Computed values

With PBEsol+DMFT, we obtain for ZrNi2As2 [I4/mmm] (on the lattice of ZrNi2P2) a largest lasting moment of a d shell in the paramagnet of 0.030 μB, a largest instantaneous moment of a d shell of 0.923 μB and a mass enhancement of the quasiparticles of 1.063. With r2SCAN, we obtain for Ir8Ag [I4/mmm] a density of states within about 0.2 eV of the Fermi level of 1.072 states/eV per atom. With r2SCAN+D3(BJ), we obtain for Ba2In2O5 [Ima2] (+1% uniaxial strain along [010]) a mean electron mass of 0.27 m_e. Experimentally, unstrained NO2SrTa (perovskite, I4/mcm) has an optical gap of 2.1 eV (powder, 298 K, diffuse reflectance onset). Calculations on NO2SrTa [Ima2, no. 46] (ε_biax = -4.5% in the (001) plane) with evGW0@r2SCAN yield a theoretical band gap of 1.89 eV. Calculations on W8Pt [I4/mmm] with SevenNet-l3i5 (machine-learned potential) yield a shear modulus (Hill average) of 79.34 GPa, a Young's modulus (Hill average) of 218.1 GPa, an elastic constant C11 of 365.4 GPa, an elastic constant C12 of 263.0 GPa, an elastic constant C13 of 248.5 GPa and an elastic constant C33 of 353.9 GPa. When HfS3 (monoclinic ZrSe3-type, P21/m) is measured, the smallest direct gap is 2.3 eV (nanostructure, UV-vis-NIR absorption). Calculations on HfS3 [P21/m, no. 11] (+0.5% uniaxial strain parallel to [010]) with HSE06+D3 yield a theoretical smallest direct gap of 2.017 eV, an energy relative to the unstrained cell of 0.220 meV/atom and a uniaxial stress, positive in tension of 0.777 GPa. With rev-vdW-DF2, we obtain for Ti3STe5 [P3m1] (+3% biaxial strain in the (0001) plane) a density of states within about 0.2 eV of the Fermi level of 0.577 states/eV per atom, an energy relative to the unstrained cell of 12.62 meV/atom and a mean in-plane stress, positive in tension of 2.612 GPa. With rev-vdW-DF2, we obtain for AsClTe [P3m1, no. 156] a bulk modulus of 32 GPa. Calculations on BaCaCoMnO5 [I4/mmm, no. 139] (+2% uniaxial strain parallel to [001]) with MACE-MPA-0 (machine-learned potential) yield an energy relative to the unstrained cell of 1.965 meV/atom and a uniaxial stress, positive in tension of 2.397 GPa. Calculations on Ta2GeSeTe [P3m1] with HSE06+D3(BJ) yield a theoretical band gap of 0.00 eV. With Stillinger-Weber (force field), we obtain for Cd5SSe5Zn [P3m1, no. 156] (under biaxial strain of -3% in the (0001) plane, other dimensions fixed) an energy relative to the unstrained cell of 22.23 meV/atom and a mean in-plane stress, positive in tension of -4.747 GPa. With r2SCAN, we obtain for CdHg3S2Te2 [R3m, no. 160] an energy of formation of -0.24 eV/atom. Calculations on Zr2TiPtSe8 [P2/m] (at 1 GPa) with r2SCAN+D3(BJ) yield a volume of 22.9 Å³/atom. With GW (G0W0@PBE), we obtain for Al2GaO6Sc [P-3m1, no. 164] (+1.5% uniaxial strain parallel to [0001]) a theoretical band gap of 5.45 eV. Calculations on AsBiP4Sc6 [C2/m, no. 12] with r2SCAN yield an energy of formation of -1.49 eV/atom. Calculations on Ir2NpSi2 [P4/nmm, no. 129] with WC (remark: not the ground state) yield a density of states within about 0.2 eV of the Fermi level of 1.814 states/eV per atom, a spin polarisation near the Fermi level of 74.37 % and a largest spin moment on one atom of 3.305 μB.